DFT results

compound & symmetry & method & remark & E$_f$ [eV per atom] & experimental value \\
\hline
A15 Nb3Ge & Pm-3n & r²SCAN & - & -0.33 & - \\
beta-NaFeO2-type zinc germanium nitride & - & r²SCAN-L & - & -0.27 & - \\
InBiBa$_2$Se$_5$ & Cmc2$_1$, no. 36 & PBE0 & - & -1.39 & - \\
BiCu3S3 & P212121 & PBE+D3 & it relaxed far from the starting structure & -0.22 & formation enthalpy = -210 kJ/mol, or -0.311 eV per atom (at 298 K, by electromotive force measurements) \\